| Crystal | Space group | Theory | Charge-transfer energy from the filled bands to the 4f shell [eV] | Valence of the lanthanide in the Hubbard-I limit |
|---|---|---|---|---|
| Ba2EuBiO6 | P-1, #2 | the Hubbard-I limit (on PBEsol, with multiplets scaled to measurement) | 3.4 | 3 |